Simulation summary

Compound  Functional  Volume [Å³/atom]  lab value
D022 NbGa3  r²SCAN  15.7  volume = 15.65 Å³/atom (293 K, diffraction)